At the optB88-vdW level, BaZnF4 (Cmc21) shows an energy of formation of -3.3 eV per atom. At the revPBE level, IrSi3 (P63mc) shows an energy of formation of 0.1 eV per atom. At the vdW-DF-cx level, scheelite-type WBaO4 (I41/a, no. 88) (remark: without LO-TO splitting) shows a top optical phonon of 918 cm⁻¹. As measured, it has a highest zone-centre phonon of 926 cm⁻¹ (scheelite, single crystal, 300 K, Raman scattering). According to BEEF-vdW, Sn3MgCs2Se8 (P212121, no. 19) has a lattice constant a of 8.141 Å, a lattice constant b of 13.663 Å and a lattice constant c of 18.993 Å. Measurements on it find a = 7.905, b = 12.766, c = 18.474 Å (293 K, diffraction, on the paper's own axes). At the PBEsol level, GGG (Ga5Gd3O12) shows an energy of formation of -2.6 eV per atom. According to RPBE, zircon-type LuVO4 (I41/amd) has an energy of formation of -2.8 eV per atom. At the AM05 level, B2 GaRu (Pm-3m, no. 221) shows an energy of formation of -0.3 eV per atom. Experiment gives it a formation enthalpy of -70.8 kJ/mol (powder, high-temperature direct synthesis calorimetry). At the OFR2 level, V5Ge3 (I4/mcm) shows a lattice constant a of 9.486 Å and a lattice constant c of 4.784 Å. Experimentally, it has a = 9.566, c = 4.841 Å (polycrystal, powder X-ray diffraction). According to DD-RSH-CAM with spin-orbit coupling, black orthorhombic PbCsI3 (after r2SCAN+rVV10 structural relaxation) has a calculated band gap of 1.7 eV. At the HSE06+D3 level, Ti2GeC MAX phase (P63/mmc, no. 194) shows an energy of formation of -1.0 eV per atom. According to PBEsol, Al2ZnO4 spinel (Fd-3m, no. 227) has a lattice constant a of 8.093 Å. As measured, Al2ZnO4 (Fd-3m) has a = 8.08 Å (spinel). According to G0W0@r2SCAN, HgBaS2 (Pmc21, no. 26) (after r2SCAN+rVV10 structural relaxation) has a calculated least direct gap of 2.37 eV.